Simulation summary

1. Ti3SrBa2O9 in P-3m1, trigonal, uniaxial [11-20] strain of -3%, laterally clamped: rigid-ion Morse (force field) energy relative to the unstrained cell 11.81 meV/atom, uniaxial stress, positive in tension -10.39 GPa
2. CoCu2Ni in Cm, on the lattice of CoPt2Ni: DFT (PBEsol) computed band gap 0.0 eV
3. ordered ZrS0.5Se1.5, 2D sheet: DFT (r2SCAN) (remark: doubtful) mean electron mass 0.45 electron masses
4. ZnSnO2 in R3m, rhombohedral: DFT (PBEsol) mean electron mass 0.42 electron masses
5. zinc-blende GaSb, uniaxially strained by +3% along [111]: PET-OMAD-S (machine-learned potential) energy relative to the unstrained cell 6.486 meV/atom, uniaxial stress, positive in tension 2.437 GPa
6. ordered Hf0.25Ti0.75O2 in C2/m, monoclinic: GW (G0W0@PBE) computed band gap 3.3 eV
7. GaCaLiAs2 in P3m1, trigonal, under biaxial strain of -3.6% in the (0001) plane: PBE+D3 volume 20 Å³ per atom
8. α-WB, under biaxial strain of -2% in the (001) plane: DFT (PBEsol) density of states within about 0.2 eV of the Fermi level 0.289 states/eV per atom
9. CaF2 in Fm-3m, cubic, uniaxial [001] strain of +1%, laterally clamped: PBE0@PBE computed smallest direct gap 10.19 eV [measured: unstrained CaF2 (Fm-3m): smallest direct gap 12.1 eV (far-UV reflectance)]
10. WNbTa2S8 in P2/m, monoclinic: DFT (PBE) mean distance from the S site to its 3 nearest neighbours 2.444 Å
11. ScLiCs2Cl6 in R-3m, rhombohedral: DFT-LDA volume 25 Å³ per atom [measured: volume 27.66 Å³/atom (diffraction)]
12. ordered In0.5Ga0.5Se, 2D sheet: PBE+D3(BJ) (remark: doubtful) electron affinity 4.6 eV
13. ZnCd3S2Se2 in Pm, monoclinic, under biaxial strain of -2.4% in the (001) plane: DFT (PBEsol) mean electron mass 0.09 electron masses
14. Ba2PCl in R-3m, rhombohedral: HSE06@PBE computed smallest direct gap 1.822 eV
15. NiNa2O2 in P-3m1, trigonal: DFT (PBEsol) lattice constant a 3.068 Å, lattice constant c 8.327 Å, density 3.344 g/cm³, mean distance to the nearest neighbour 2.117 Å, shortest distance from Ni to another atom 2.027 Å
16. L10 TiGa in P4/mmm, +2.4% biaxial strain in the (001) plane, other dimensions held: DFT (PBEsol) mean distance to the nearest neighbour 2.805 Å, shortest distance from Ga to its first shell of neighbours 2.805 Å, longest distance from Ga to its first shell of neighbours 2.843 Å
17. CuInW2O8 in P2, -1% uniaxial strain along [001]: DFT (PBEsol) (remark: doubtful) hole mass (harmonic mean over directions) 2.935 m_e, uniaxial stress, positive in tension -1.778 GPa
18. AlPS4 in P-42c, tetragonal, (001)-plane biaxial strain: +3%, cell clamped out of plane: PBE+D3(BJ) (remark: without LO-TO splitting) top optical phonon 566 cm⁻¹
19. RuZrPb2O6 in Pmm2, orthorhombic: DFT (PBE) net moment 0.2 μB per atom
20. orthorhombic TiBaO3, under biaxial strain of -1.5% in the (010) plane: DFT (PBEsol) lowest optical phonon at the zone centre (negative if imaginary) 139.9 cm⁻¹, mean electronic relative permittivity 6.265, long-wavelength refractive index (mean over directions) 2.503 [measured: unstrained TiBaO3 (P4mm): electronic permittivity 5.76 (square of refractive index); unstrained TiBaO3 (orthorhombic, Amm2): refractive index 2.395 (at 589 nm, least principal value)]
21. fluorite-type CoSi2 in Fm-3m: DFT (PBE) density of states within about 0.2 eV of the Fermi level 0.339 states/eV per atom, mean Fermi velocity 7.505 10⁵ m/s
22. CoNi2Si6 in Immm, -1% uniaxial strain along [100]: DFT (PBEsol) volume 13 Å³ per atom
23. AgCoO4 in Amm2, orthorhombic: rev-vdW-DF2 density of states within about 0.2 eV of the Fermi level 0.686 states/eV per atom
24. CoPtGeSi in Pmc21, orthorhombic: LAK density of states within about 0.2 eV of the Fermi level 0.182 states/eV per atom